Ag2TlBSe4 (I-4) by MACE-MPA-0 (machine-learned potential) -> C44 14.98 GPa, polycrystalline Poisson's ratio ν (Hill average) 0.388, aggregate compressional wave velocity VP 3.230 km s⁻¹, transverse sound velocity vt of the polycrystalline aggregate 1.382 km s⁻¹, Debye temperature (elastic) 159.7 K
TiZrCrMo3 (R3m) by DFT-r2SCAN -> D_calc 7.942 g cm⁻³, ⟨dNN⟩ 2.722 angstrom, a-axis length 5.268 angstrom, c lattice constant 12.50 angstrom, mean bond length between the Ti site and its 16 nearest neighbours 3.090 angstrom
Ca4Co (Pm-3m) by DFT-HSE06 -> electronic DOS in a window of about ±0.4 eV centered on the Fermi energy 0.564 states/eV per atom
SnMoS4 (R3m) by HSE06+D3(BJ) -> average volume per atom 18.8 A^3/atom
CsYSe2 (R-3m) by HSE03 -> calculated band gap 2.49 eV
LaNiAs (P63/mmc) by TM -> ΔEf -1.11 eV per atom
CuNb2Sb3 (P-4m2), uniaxial [001] strain of +1.5% by PET-MAD-S 1.6 (machine-learned potential) (remark: without LO-TO splitting) -> maximum zone-center phonon frequency (no LO-TO splitting) 206 cm⁻¹
alpha-quartz silica by DFT-PBEsol -> ΔEf -2.88 eV per atom [measured: formation enthalpy -910.9 kJ/mol (298 K, Kubaschewski thermochemical tables)]